Computed values

When the (110) surface of V3Sn (space group Cmcm) is calculated with r2SCAN, the E_surf is 1.58 J/m2. When Nb1 O6 Sb1 Ti1 (space group #33) is calculated with G0W0 from r²SCAN (with r²SCAN's spin-orbit coupling added), the theoretical G0W0+SOC direct band gap is 3.67 eV and the theoretical G0W0+SOC direct–fundamental gap difference is 0.12 eV. When L12 LuAl3 (space group #221) is calculated with r2SCAN, the modulus of rigidity (G) is 76 GPa and the Young's modulus is 178 GPa. We ran HSE06 on tetradymite-type Sb2Te2Se and found that its theoretical electronic band gap is 0.21 eV. When Sb2Te2Se (R-3m) is measured, the band gap is 0.34 eV (296 K, optical transmission). We ran r²SCAN+rVV10 on Ag1 Cu1 Hg1 Se4 Si1 (space group #82) and found that its formation energy per atom is -0.32 eV/atom. When the (001) surface plane of Bi2 Cl1 Lu1 O4 (space group #123) is calculated with r2SCAN, the ionization energy is 6.79 eV. We ran HSE06 on Ca11 F12 O12 Zn1 (space group #1) and found that its theoretical electronic band gap is 5.24 eV. We ran r2SCAN on MgMnO3 ilmenite and found that its bulk modulus B_0 is 184 GPa. When As1 Te2 Y3 (space group #139) is calculated with r²SCAN+rVV10, the elongation of the equilibrium morphology is 1, the ECS flatness is 1.57, the Wulff area ratio A_{hkl}/A_total for the dominant form is 56 %, the mean surface energy of the equilibrium morphology is 0.55 J/m2, the formation energy of a 5 nm nanoparticle is -1.532 eV/atom and the Wulff crystal sphericity is 0.79. We ran r2SCAN on Pr2Al3Si (space group Pmm2) and found that its bulk modulus B_0 is 75 GPa. We ran r2SCAN on Dy2 O1 S2 (space group #62) and found that its formation energy per atom is -2.97 eV/atom. When the (01-12) surface plane of intermetallic Ir3InGa2 (space group #164) is calculated with r2SCAN, the E_surf is 1.08 J/m2.